Computed values

1. Ca2SO [#123]: vdW-DF-C09 hole eff. mass (directional harmonic avg.) 0.664 m_e, Hill shear modulus 54.69 GPa, Young's modulus (Voigt–Reuss–Hill average) 131.6 GPa, C11 146.9 GPa, C12 49.49 GPa
2. SnCd2GeO6 [#146]: GGA-PBEsol (remark: doubtful: it includes the strain energy of another functional's geometry) ΔE_f -1.50 eV per atom
3. MgPb3O4 [#123]: DFT-LDA (remark: doubtful: the cell is unstable against strain in DFT) C11 174.5 GPa, C12 74.70 GPa, C13 46.61 GPa, C33 35.45 GPa, C44 -19.24 GPa
4. Hf3NbTi2N6 [C2/m]: optB88-vdW DOS within ~0.4 eV of E_F 0.439 states/eV per atom
5. TiZrBa2O6 [#123], under +2.25% shear between [001] and [100]: GGA-PBE conduction-band effective mass 0.57 m_e
6. TiSi3O8 [C2/m]: r²SCAN (remark: doubtful) conduction-band effective mass 2.57 m_e
7. Pd3FeZr2 [#166]: PET-OMat-S (machine-learned potential) bulk elastic modulus 147 GPa
8. ScTlK2Br6 [#225], P = 2 GPa: GGA-PBE conduction-band effective mass 1.05 m_e
9. Ni5PtFeMn [#47]: GGA-PBE net spin moment 1.25 Bohr magnetons per atom
10. Hg2PBr [P3m1]: GGA-PBE cell volume per atom 27.2 Å³/atom
11. AlGa6As6Sb [#8], (001) plane strained biaxially by +1.6%: GGA-PBEsol ΔE vs. the undeformed cell 4.479 meV per atom, avg. in-plane stress (+ = tension) 1.881 GPa
12. MoGeSi [#107]: PET-OMat-S (machine-learned potential) ΔE_f -0.27 eV per atom
13. SrMgFeH6 [F-43m]: GGA-PBEsol ΔE_f -0.42 eV per atom
14. full-Heusler FeCo2Si: WC average band velocity magnitude at E_F 2.643 10⁵ m/s, maximum local spin moment 2.737 μ_B; vs observed: ordered moment 2.6 μB (L2_1 full Heusler, for Fe, 300 K, XMCD at L2)
15. GaIn5Sb6 [#115]: PET-MAD-S 1.6+D3(BJ) (machine-learned potential) ΔE_f -0.20 eV per atom
16. AgNaO [#123]: WC (remark: without LO-TO splitting) highest Γ-point phonon frequency 591 1/cm
17. Bi2S2Se [#164]: PET-OMat-S+D3(BJ) (machine-learned potential) lowest optical phonon frequency at Γ (imaginary shown as negative) -44.40 1/cm
18. gamma-silicon nitride [#227], (001) plane strained biaxially by +1.2%: GGA-PBEsol cell volume per atom 8.4 Å³/atom; vs observed: unstrained Si3N4 (P63/m): volume 10.39 Å³/atom (150 K, diffraction)
19. CoFe3Te4 [#115], (001)-plane biaxial strain: +3%, cell clamped out of plane: DFT-LDA (remark: doubtful) net spin moment 0.71 Bohr magnetons per atom
20. ZrSiC2 [R3m]: HSE06@PBE calculated E_g (direct) 1.813 eV
21. AlBiLa2O6 [#187]: MACE-MPA-0 (machine-learned potential) lowest optical phonon frequency at Γ (imaginary shown as negative) -217.0 1/cm
22. Cu5Pt [#65]: r²SCAN unit-cell parameter a 3.692 angstrom, unit-cell edge length b 10.79 angstrom, lattice constant c 3.674 angstrom, D_calc 11.63 g/cc, mean distance to the closest neighbouring atom 2.544 angstrom, minimum distance from Pt to its nearest neighbors 2.597 angstrom
23. PtPdTe2 [#164]: r²SCAN cell volume per atom 21.8 Å³/atom
24. cubic perovskite KNiF3 [Pm-3m], +1.2% uniaxial strain along [110]: PET-OMat-S (machine-learned potential) ΔE vs. the undeformed cell 0.563 meV per atom, tension-positive uniaxial stress 1.124 GPa
25. Ti2CN [#123], (001) plane strained biaxially by +3%: GGA-PBEsol strain along the (001) plane normal -1.185 %
26. ZrTi3Si4 [Pm], +5.4% shear strain between [100] and [010]: GGA-PBE mean distance to the closest neighbouring atom 2.482 angstrom, minimum distance from Zr to its nearest neighbors 2.640 angstrom, longest Zr bond length in the first coordination shell 2.874 angstrom
27. NbTaLi2O6 [#146], R3 configuration, 12% heteroatomic pairs: GGA-PBE cell volume per atom 12.5 Å³/atom
28. NbTiC2 [#123]: GGA-PBEsol lowest optical phonon frequency at Γ (imaginary shown as negative) 264.0 1/cm
29. Ti2ZrSr3O9 [#65], (001) plane strained biaxially by -0.75%: DFT-LDA ΔE vs. the undeformed cell 2.051 meV per atom, avg. in-plane stress (+ = tension) -3.293 GPa
30. VInMg2O6 [#9], (001)-plane biaxial strain: +3%, cell clamped out of plane: SCAN calculated E_g (direct) 2.252 eV
31. double perovskite TaLa2LiO6, (001) plane strained biaxially by -2%: PET-MAD-S 1.6 (machine-learned potential) cell volume per atom 12.5 Å³/atom
32. CuAgO [#67]: DFT-LDA (remark: doubtful: the gap is so narrow that the bands may be inverted) conduction-band effective mass 0.72 m_e